DFT results

| Compound | Symmetry | System | Functional | Remark | Result | lab value |
|---|---|---|---|---|---|---|
| TiMoRu6 | P-6m2 | - | DFT-PBEsol | - | theoretical energy band gap 0.00 eV | - |
| HfMoNbN3 | Imm2 | - | vdW-DF-C09 | doubtful: the average over energy may be far from the value at the Fermi level itself, and can even change the other way | average DOS within approximately ±0.2 eV of the Fermi level 0.327 states/eV per atom | - |
| monoclinic NiP2 | C2/c | - | DFT (LDA) | doubtful: it includes the strain energy of another functional's geometry | heat of formation -0.43 eV atom⁻¹ | formation enthalpy -40 kcal/mol (298 K) |
| macedonite (PbTiO3) | - | - | rev-vdW-DF2 | - | atomic volume 13.2 A^3/atom | volume 12.68 Å³/atom (298 K, diffraction) |
| CuGaTe2 | R3m | - | DFT-PBEsol | - | density 5.986 g/cm^3; mean NN distance 2.547 Å; a-axis lattice constant 4.252 Å; lattice parameter c 20.65 Å; average of the 4 shortest interatomic distances from the Ga site 2.681 Å | CuGaTe2 (chalcopyrite, I-42d): density 5.99 g/cm³ |
| HfTaCSi | P4/mmm | - | PW91 | doubtful: it includes the strain energy of another functional's geometry | heat of formation -0.23 eV atom⁻¹ | - |
| ZnO | P42/mnm | +1% uniaxial strain along [001] | HSE06@PBE | - | theoretical energy band gap 2.50 eV | unstrained ZnO (adamantine, P63mc): band gap 3.3 eV (300 K) |
| cubic ReO3 | Pm-3m | +1% biaxial strain in the (110) plane | DFT-PBEsol | - | average Fermi velocity 8.502 10⁵ m/s; total energy per atom referenced to zero strain 3.447 meV/atom; ⟨σ_∥⟩ (tension positive) 4.387 GPa | - |